Computed values

Calculations on InKF<sub>2</sub>Cl<sub>2</sub> (P4/mmm, #123) with PBEsol yield a C<sub>13</sub> of 15.47 GPa, a C<sub>33</sub> of 76.10 GPa, a C<sub>44</sub> of 2.88 GPa, a 50th-percentile optical transition energy of 9.533 eV and a Poisson's ratio ν<sub>H</sub> in the Hill approximation of 0.357.
With r2SCAN, we obtain for Mg3CdTeS3 (R3m) a CBM effective mass of 0.27 m_0.
Measurements on GaAg (Pm-3m) find a volume of 15.94 Å³/atom (diffraction). With r2SCAN, we obtain for GaAg (P-6m2, #187) an atomic volume of 17 Å3/atom.
Calculations on Rb<sub>2</sub>CsPF<sub>6</sub> (R3, #146) with CAM-B3LYP yield a bulk modulus B<sub>0</sub> of 11 GPa.
With r2SCAN, we obtain for ZnNiNa<sub>2</sub>O<sub>4</sub> (P2/m, #10) (-1.2% uniaxial strain along [100]) a lattice constant a of 5.190 angstrom, a unit-cell parameter b of 2.941 angstrom, a lattice constant c of 5.516 angstrom, a theoretical density of 4.867 g/cm³, a mean nearest-neighbour distance of 2.034 angstrom and a minimum distance from Ni to its nearest neighbors of 1.905 angstrom.
Calculations on ordered Bi<sub>2</sub>AsSe<sub>1.5</sub>S<sub>0.5</sub> (Cm, #8) with r2SCAN yield an atomic volume of 28 Å3/atom.
With PBEsol+DMFT, we obtain for V<sub>2</sub>O<sub>5</sub> (P-1, #2) a largest paramagnetic-state d-shell local moment at long times of 0.035 μB and a largest unscreened (instantaneous) d-shell local moment of 1.472 μB.
Calculations on V4NbC4 (I4/m) with PBEsol yield a density of states within about 0.2 eV of the Fermi energy of 0.693 states/eV per atom, a G<sub>H</sub> of 147.9 GPa, a VRH-averaged elastic modulus E of 370.7 GPa, a C<sub>11</sub> of 446.1 GPa, a C<sub>12</sub> of 79.61 GPa and a C<sub>13</sub> of 178.2 GPa.
With SCAN, we obtain for CuAuSc<sub>2</sub> (Fm-3m, #225) a calculated E<sub>g</sub> of 0.0 eV.
Measurements on VO2 (P21/c) find a band gap of 0.6 eV. Calculations on paramontroseite VO<sub>2</sub> (Pnma, #62) with HSE06 (remark: doubtful) yield a calculated E<sub>g</sub> of 1.2 eV.
With r2SCAN, we obtain for TlKRb<sub>2</sub>I<sub>4</sub> (P2/m, #10) (-1.2% uniaxial strain along [100]) an energy relative to the unstrained structure of 0.221 meV/atom and a uniaxial stress (+ tensile, − compressive) of -0.123 GPa.
Calculations on Ta<sub>2</sub>SrO<sub>6</sub> (P4/mmm, #123) with SOGGA yield a lowest ω<sub>opt</sub>(Γ) (< 0 if imaginary) of 68.04 cm-1.